Computed values

| crystal | space group | theory | remark | net magnetization [Bohr magnetons per atom] | experiment |
|---|---|---|---|---|---|
| Nb2O12Se2Te | C2, monoclinic | HSE06+D3 | - | 0.00 | - |
| InLiO4Zn2 | I-4, tetragonal | r²SCAN+rVV10 | - | 0.00 | - |
| HgCd2F6 | P-3m1 | r²SCAN+rVV10 | - | 0.00 | - |
| In2O5P | P-1, triclinic | r²SCAN+rVV10 | - | 0.00 | - |
| Ca2GaNO | P4/nmm, tetragonal | r²SCAN | - | 0.00 | - |
| BiLiO2 | P-3m1, trigonal | r²SCAN+rVV10 | - | 0.00 | - |
| K3Ir4As4 | I-43m | r²SCAN+rVV10 | - | 0.00 | - |
| NiSe2 | P-3m1, trigonal | r²SCAN+rVV10 | - | 0.00 | - |
| Cs3H4MgO4P3 | P-1, triclinic | r²SCAN | - | 0.00 | - |
| BBaKN2 | Cmcm, orthorhombic | GGA-PBE | - | 0.00 | - |
| B2CGdNi2 | I4/mmm, tetragonal | r²SCAN | the magnetic order is undecided | 1.21 | saturation moment per atom 1.2 μB (single crystal, in a saturating field, 1.5 K, extraction magnetometry) |
| F16PdSb2Zn | P-1, triclinic | r²SCAN+rVV10 | - | 0.00 | - |
| EuNi2Si2 | I4/mmm | r²SCAN | - | 0.00 | - |
| AlPd2Zr | P6_3/mmc, hexagonal | r²SCAN | - | 0.00 | - |
| CuSr | R-3m, rhombohedral | r²SCAN+rVV10 | - | 0.00 | - |
| YMgGa | P-62m | GGA-PBE | - | 0.00 | - |